Calculated properties

Compound; Space group; System; Method; Remark; Result; measured
V2CGe; P6_3/mmc; 3 GPa; PBEsol; -; density of states within about 0.2 eV of the Fermi level 0.651 states/eV per atom; -
Nb6MoSn; Pm-3; -; optB88-vdW; doubtful; density of states within about 0.2 eV of the Fermi level 0.699 states/eV per atom; -
Zr2BiSb; R3m; -1.5% uniaxial strain along [0001]; r²SCAN; -; "density of states within about 0.2 eV of the Fermi level 0.284 states/eV per atom; mean Fermi velocity 2.930 10⁵ m/s; energy relative to the unstrained cell 1.319 meV/atom; uniaxial stress, positive in tension -1.104 GPa"; -
CaAuGa6; P4/mmm; -; MS1; -; density of states within about 0.2 eV of the Fermi level 0.250 states/eV per atom; -
Zr2Mo; C2/m; same cell size and shape as Ti2Mo; HSE06; -; "density of states within about 0.2 eV of the Fermi level 0.914 states/eV per atom; mean Fermi velocity 5.033 10⁵ m/s"; -
V4GaGeC2; P-6m2; -; AM05; -; density of states within about 0.2 eV of the Fermi level 0.551 states/eV per atom; -
Sc2VZn; P4/mmm; -; PBEsol; "not the ground state; doubtful"; "density of states within about 0.2 eV of the Fermi level 1.188 states/eV per atom; mean Fermi velocity 2.248 10⁵ m/s; shear modulus (Hill average) 42.23 GPa; Young's modulus (Hill average) 109.2 GPa; elastic constant C11 134.7 GPa; elastic constant C12 42.91 GPa"; -
In2AgZn; P4mm; -; HSE06; -; density of states within about 0.2 eV of the Fermi level 0.304 states/eV per atom; -
Hf2V2N3; I4/mmm; -; optB86b-vdW; -; density of states within about 0.2 eV of the Fermi level 0.540 states/eV per atom; -
Mg3ZrIr4; P4/mmm; -; PBEsol+SOC; -; density of states within about 0.2 eV of the Fermi level 0.408 states/eV per atom; -
Zr2SiAsTe2; P-4m2; +2.25% biaxial strain parallel to (001), zero out-of-plane strain; r²SCAN+rVV10; -; "density of states within about 0.2 eV of the Fermi level 0.223 states/eV per atom; energy relative to the unstrained cell 14.12 meV/atom; mean in-plane stress, positive in tension 4.153 GPa"; -
Y2Ir3Cu; R-3m; -; OFR2; -; density of states within about 0.2 eV of the Fermi level 0.729 states/eV per atom; -
LaAu2B2C; I4/mmm; -; vdW-DF3-opt1; -; density of states within about 0.2 eV of the Fermi level 0.284 states/eV per atom; -
NiPt5Fe2; I4/mmm; -3.6% biaxial strain parallel to (001), zero out-of-plane strain; r²SCAN+rVV10; -; "density of states within about 0.2 eV of the Fermi level 0.661 states/eV per atom; spin polarisation near the Fermi level -42.19 %; largest spin moment on one atom 3.409 μB; energy relative to the unstrained cell 70.04 meV/atom; mean in-plane stress, positive in tension -24.46 GPa"; -
niobium nitride (NbN); Cm; same cell size and shape as WN; r²SCAN; -; "density of states within about 0.2 eV of the Fermi level 0.265 states/eV per atom; mean Fermi velocity 3.447 10⁵ m/s; Drude plasma energy (mean over directions) 2.890 eV; resistivity times mean free path, ρλ (mean over directions) 23.84 10⁻¹⁶ Ω m²"; NbN (Fm-3m): plasma energy 7.17 eV (film, 295 K, Drude-Lorentz fit to published optical spectra)
BaAlGaSn2; I-4m2; -; PBEsol; -; "density of states within about 0.2 eV of the Fermi level 0.433 states/eV per atom; elastic constant C11 41.52 GPa; elastic constant C12 44.27 GPa; elastic constant C13 43.14 GPa; elastic constant C33 46.67 GPa; elastic constant C44 1.34 GPa"; -
CuZnIn; F-43m; -; SCAN; -; "density of states within about 0.2 eV of the Fermi level 0.312 states/eV per atom; mean Fermi velocity 13.40 10⁵ m/s"; -
CuLi; Pm-3m; -; PBEsol; -; density of states within about 0.2 eV of the Fermi level 0.304 states/eV per atom; -
TaVCN; P6_3mc; -; WC; -; density of states within about 0.2 eV of the Fermi level 0.428 states/eV per atom; -
TaNiCu2; P4mm; -; r²SCAN-L; -; "density of states within about 0.2 eV of the Fermi level 0.551 states/eV per atom; mean Fermi velocity 4.277 10⁵ m/s"; -
CaAgCu4; F-43m; -; r²SCAN; -; "density of states within about 0.2 eV of the Fermi level 0.461 states/eV per atom; Drude plasma energy (mean over directions) 5.382 eV; resistivity times mean free path, ρλ (mean over directions) 11.81 10⁻¹⁶ Ω m²"; -
Cd2SnSiAs4; I-42m; -; PBEsol; -; "density of states within about 0.2 eV of the Fermi level 0.106 states/eV per atom; shear modulus (Hill average) 24.67 GPa; Young's modulus (Hill average) 65.06 GPa; elastic constant C11 78.53 GPa; elastic constant C12 48.69 GPa; elastic constant C13 48.99 GPa"; -
YTaAs; I4/mmm; +1.5% biaxial strain parallel to (001); HSE06; doubtful: the k-mesh, or the interpolation on it, may be too coarse; density of states within about 0.2 eV of the Fermi level 0.513 states/eV per atom; -
PtTe; R3m; -; TM; -; density of states within about 0.2 eV of the Fermi level 0.432 states/eV per atom; -